| formula | symmetry | system | theory | remark | result | experimental value |
|---|---|---|---|---|---|---|
| rhombohedral Mg2PBr | R3m | -3% biaxial strain in the (11-20) plane | GGA-PBEsol | doubtful: the gap is so narrow that the bands may be inverted | mean electron effective mass 0.15 m_e | - |
| cubic NbNiSi | F-43m | - | LAK | - | density of states within about 0.2 eV of the Fermi level 0.872 states/eV per atom; mean Fermi velocity 3.190 10⁵ m/s | - |
| NaCl-type SmO | - | at 12 GPa | GGA-PBE | - | lattice constant a 4.882 Å; density 9.497 g/cm³; mean distance to the nearest neighbour 2.441 Å; shortest distance from Sm to another atom 2.441 Å | SmO (Fm-3m) at ambient pressure: a = 4.988 Å (diffraction) |
| hexagonal Zr6MnTe2 | P-62m | +1.5% biaxial strain in the (10-10) plane | PET-OMat-S (machine-learned potential) | - | volume 21.7 Å³/atom | - |
| monoclinic Ti2GeSiO8 | C2/m | - | LAK | - | formation energy -2.84 eV/atom | - |
| trigonal In2GaPAs2 | P3m1 | +1% uniaxial strain along [0001] | HSEsol | - | computed band gap 0.56 eV | - |
| PdPt3Ni4Si8 | Pm | - | r²SCAN | doubtful: it includes the strain energy of another functional's geometry | formation energy -0.55 eV/atom | - |
| hexagonal bismuth monoiodide | P63/mmc | - | r2SCAN+rVV10 | - | density of states within about 0.2 eV of the Fermi level 1.067 states/eV per atom; mean Fermi velocity 4.910 10⁵ m/s; energy relative to the C2/m structure 855.3 meV/atom | - |
| Al4TeSe2S | - | sheet, +4% uniaxial strain in its plane, at right angles to a shortest lattice vector | PBE+D3(BJ) | - | lowest optical phonon at the zone centre (negative if imaginary) 57.88 cm⁻¹ | - |
| Ca2BiTaO6 | I4/m | at 5 GPa | MACE-MPA-0 (machine-learned potential) | - | volume 14.0 Å³/atom | - |
| B2HfO5 | P21/c | +2.25% shear strain between [001] and [010] | SevenNet-0 (machine-learned potential) | - | energy relative to the unstrained cell 1.822 meV/atom; shear stress 3.001 GPa | - |
| trigonal TiPtSe4 | P-3m1 | -1% biaxial strain in the (0001) plane | rev-vdW-DF2 | - | lattice constant a 3.622 Å; lattice constant c 11.26 Å; density 7.251 g/cm³; mean distance to the nearest neighbour 2.542 Å; shortest distance from Se to its first shell of neighbours 2.506 Å; longest distance from Se to its first shell of neighbours 2.578 Å | - |
| orthorhombic RbKAl2Cl8 | Cmmm | - | DFT-LDA | - | formation energy -1.87 eV/atom | - |
| tetragonal CaPbTi2O6 | P4mm | - | revPBE | - | computed band gap 1.64 eV | - |
| monoclinic Al12As9SbP2 | Pm | +2.4% biaxial strain in the (010) plane | GGA-PBE | - | computed band gap 1.12 eV | - |
| Nb2CN | Pmmm | Pmmm order | GGA-PBEsol | - | energy relative to the Pmm2 order 15.76 meV/atom | - |